r2SCAN gives L12 MnPt$_3$ (12 GPa) an average volume per atom of 14.3 A^3/atom. In experiments on MnPt3 (Pm-3m) at ambient pressure, the volume is 14.80 Å³/atom (diffraction). MS2 predicts that trigonal CoCuSn$_2$ [No. 164] has an average volume per atom of 17.1 A^3/atom. LDA predicts that orthorhombic W$_2$MoVS$_8$ [No. 25] ((010) plane strained biaxially by +1.5%) has an average volume per atom of 17.0 A^3/atom. MACE-MPA-0+D3(BJ) (machine-learned potential) gives rhombohedral SnSi$_4$C$_5$ [No. 160] an average volume per atom of 11.4 A^3/atom. PBE gives hexagonal Laves phase NbCr$_2$ an average volume per atom of 14.0 A^3/atom. When NbCr2 (Fd-3m) is measured, the volume is 14.13 Å³/atom (diffraction). r2SCAN gives Pd2GeIn [C222] an average volume per atom of 17.4 A^3/atom. MACE-MPA-0 (machine-learned potential) gives tetragonal WMoGeSi$_3$ [No. 99] ((001) plane strained biaxially by +2%) an average volume per atom of 14.3 A^3/atom. PBE predicts that DyPtBi [F-43m] has an average volume per atom of 26.0 A^3/atom. Stillinger-Weber (force field) gives trigonal Zn$_8$S$_5$Se$_3$ [No. 156] ((0001) plane strained biaxially by +3%) an average volume per atom of 21.7 A^3/atom. PBE gives NaSc2AuO4 [C2/m] (-2.4% uniaxial deformation along [100]) an average volume per atom of 14.2 A^3/atom. MACE-MPA-0 (machine-learned potential) gives ScInGa2O6 [R3] (+0.75% biaxial strain in the (0001) plane) an average volume per atom of 11.3 A^3/atom. PBE predicts that orthorhombic Ta$_2$O$_5$ [No. 65] (initial symmetry P2/m) has an average volume per atom of 14.2 A^3/atom. In experiments on Ta2O5 (Pmmm), the volume is 12.73 Å³/atom (diffraction). r2SCAN gives monoclinic Ir$_2$Pt$_2$GeSi$_3$ [No. 6] (+2% uniaxial strain parallel to [100]) an average volume per atom of 15.1 A^3/atom. PBEsol predicts that hexagonal HfSiC$_2$ [No. 186] has an average volume per atom of 13.0 A^3/atom. PBE predicts that orthorhombic tridymite (SiO$_2$) [No. 20] ((001) plane strained biaxially by -2.4%) has an average volume per atom of 15.0 A^3/atom. Experiment gives unstrained SiO2 (C2221) a volume of 15.08 Å³/atom (diffraction). MACE-MPA-0+D3(BJ) (machine-learned potential) predicts that Al4TeSeS2 [P3m1] has an average volume per atom of 24.1 A^3/atom. LDA+U gives tetragonal KBiZr$_2$O$_6$ [No. 121] an average volume per atom of 13.2 A^3/atom. PBEsol gives AlVO4 [I41/a] an average volume per atom of 9.8 A^3/atom. PBEsol gives hexagonal LaY [No. 187] ((0001) plane strained biaxially by +2.4%) an average volume per atom of 33.9 A^3/atom. rigid-ion Morse (force field) predicts that monoclinic Mg$_2$Zn$_3$O$_5$ [No. 8] ((001) plane strained biaxially by -1.2%) has an average volume per atom of 11.8 A^3/atom. r2SCAN predicts that Cd2SeTe [P-4m2] has an average volume per atom of 32.0 A^3/atom. SevenNet-l3i5 (machine-learned potential) gives tetragonal Sr$_2$SnPbO$_6$ [No. 123] an average volume per atom of 14.9 A^3/atom. MACE-MPA-0 (machine-learned potential) gives orthorhombic Cs$_2$LiVS$_4$ [No. 70] (+2.4% uniaxial strain parallel to [010]) an average volume per atom of 33.4 A^3/atom. In experiments on unstrained Cs2LiVS4 (Fddd), the volume is 29.98 Å³/atom (diffraction). PBE gives tetragonal ZrWN$_2$ [No. 123] an average volume per atom of 11.1 A^3/atom. PBE gives monoclinic BaZnOSe [No. 6] ((001) plane strained biaxially by +1.5%) an average volume per atom of 23.5 A^3/atom. SCAN predicts that CdAg2Ge [Fm-3m] has an average volume per atom of 18.3 A^3/atom. PET-OMat-S (machine-learned potential) gives Mn$_2$AlB$_2$ MAB phase (-2.4% uniaxial strain parallel to [100]) an average volume per atom of 8.9 A^3/atom. When unstrained Mn2AlB2 (Cmmm) is measured, the volume is 9.35 Å³/atom (diffraction). PET-MAD-S 1.6 (machine-learned potential) gives K2NiF4-type Ca$_2$GeO$_4$ [No. 139] an average volume per atom of 11.7 A^3/atom. Measurements on Ca2GeO4 (Pnma) find a volume of 14.46 Å³/atom (295 K, diffraction). SevenNet-0 (machine-learned potential) predicts that monoclinic SbNbO$_4$ [No. 14] has an average volume per atom of 14.5 A^3/atom. Experimentally, SbNbO4 (Pna21) has a volume of 13.47 Å³/atom (diffraction). MACE-MPA-0 (machine-learned potential) gives orthorhombic LuBi$_2$N$_3$ [No. 71] an average volume per atom of 16.0 A^3/atom. r2SCAN gives monoclinic Ga$_3$AlB$_2$N$_6$ [No. 8] an average volume per atom of 13.0 A^3/atom. LDA gives SnSi7 [Pm] an average volume per atom of 21.0 A^3/atom.